Within r2SCAN, ScPd (Pm-3m) is found to have a bulk modulus of 122 GPa. Within r2SCAN, TiRuP (P-62m, no. 189) is found to have a bulk modulus of 236 GPa. TaIrSi (Pnma, no. 62) (nonmagnetic calculation) was studied in PBE, where its bulk modulus equals 259 GPa. Within r2SCAN, V3Co5Ni4 (C2/m) is found to have a bulk modulus of 205 GPa. Within r2SCAN, CaV2O6 (C2/m, no. 12) is found to have a bulk modulus of 34 GPa. As measured, CaV2O6 (C2/m) has a bulk modulus of 49.1 GPa (powder, high-pressure synchrotron X-ray diffraction). Cs2NaVO4 (P21/m) was studied in r2SCAN+rVV10, where its bulk modulus equals 40 GPa. Within r2SCAN, rock-salt CsF (Fm-3m, no. 225) is found to have a bulk modulus of 26 GPa. Experiment gives CsF (Fm-3m) a bulk modulus of 23.89 GPa (NaCl structure, 298 K, from single-crystal elastic constants). Within r2SCAN, NbRhB (P-62m, no. 189) is found to have a bulk modulus of 281 GPa. Within r2SCAN, VCrH2 (C2/m, no. 12) is found to have a bulk modulus of 97 GPa. TaRe (Pm-3m, no. 221) was studied in PBE, where its bulk modulus equals 284 GPa. IrAu4Zn5 (P4/mmm, no. 123) was studied in r2SCAN, where its bulk modulus equals 148 GPa. Within r2SCAN, Ce3Ta2N6 (I4/mmm, no. 139) is found to have a bulk modulus of 168 GPa. Within r2SCAN+rVV10, KAuBr2 (I4/mcm, no. 140) is found to have a bulk modulus of 17 GPa. Within r2SCAN, NiCu2Zn (P4/mmm, no. 123) is found to have a bulk modulus of 167 GPa. Within r2SCAN, ScB3O6 (C2, no. 5) is found to have a bulk modulus of 80 GPa. Within PBE, ScTiTaB6 (P-6m2) is found to have a bulk modulus of 251 GPa.